First-principles data

## KNaNb<sub>2</sub>Te<sub>4</sub> (potassium sodium niobium telluride) (P2<sub>1</sub>/m)
r2SCAN+rVV10 results
heat of formation: -0.76 eV/atom

## As<sub>4</sub>B<sub>2</sub>BeSi (I-4)
r2SCAN+rVV10 results
heat of formation: -0.14 eV/atom

## PtAg<sub>2</sub>F (platinum silver fluoride) (R3m)
r²SCAN results
heat of formation: -0.55 eV/atom

## Ni<sub>3</sub>Ge<sub>2</sub> (nickel germanide) (P6<sub>3</sub>/mcm)
r²SCAN results
heat of formation: -0.22 eV/atom

## CaTh<sub>4</sub>Ge<sub>5</sub> (calcium thorium germanide) (I4/m)
r²SCAN results
heat of formation: -0.75 eV/atom

## Sb<sub>3</sub>Se<sub>3</sub>Te (I-43m)
r2SCAN+rVV10 results
heat of formation: -0.15 eV/atom

## As<sub>2</sub>Ca<sub>6</sub>CsGe<sub>2</sub>K (P2/m)
r²SCAN results
heat of formation: -0.84 eV/atom

## Hf8Cu5Pb2 (P42/mnm)
r²SCAN results
heat of formation: 0.12 eV/atom

## Hf3WC4 (Cmmm)
r²SCAN results
heat of formation: -0.80 eV/atom

## NaMgH<sub>3</sub> (sodium magnesium hydride) (P6<sub>3</sub>/mmc)
r2SCAN+rVV10 results
heat of formation: -0.23 eV/atom
experimental value: NaMgH3 (Pnma): formation enthalpy -145 kJ/mol (from hydrogen's equilibrium pressures)

## NaHf5Ti2Si7Te7 (C2/c)
r²SCAN results
heat of formation: -0.77 eV/atom

## InW<sub>2</sub>O<sub>6</sub> (indium tungsten oxide) (Ima2)
r²SCAN results
heat of formation: -2.03 eV/atom